With r2SCAN+rVV10, we obtain for SnGeC2 (I-42d) (no spin) a volume of 13.8 Å³ per atom.

With r2SCAN+rVV10, we obtain for Sc3SbTe2 (Immm) a volume of 25.2 Å³ per atom.

With r2SCAN, we obtain for ZrRh3B (Pm-3m) a volume of 13.9 Å³ per atom.

With HSE06, we obtain for NaAg15Ga16Se24S8 (P1) a volume of 24.3 Å³ per atom.

Calculations on NbS3 (P21/m) with r2SCAN+D4 yield a volume of 19.2 Å³ per atom.

Calculations on Mn4GaAl (P-1) with r2SCAN yield a volume of 14.4 Å³ per atom.

Experimentally, CrB4 (Immm) has a volume of 7.48 Å³/atom (293 K, diffraction). With r2SCAN+rVV10, we obtain for CrB4 (Pnnm) a volume of 7.3 Å³ per atom.

With r2SCAN+rVV10, we obtain for K2CdSnO4 (Pmn21) a volume of 18.7 Å³ per atom.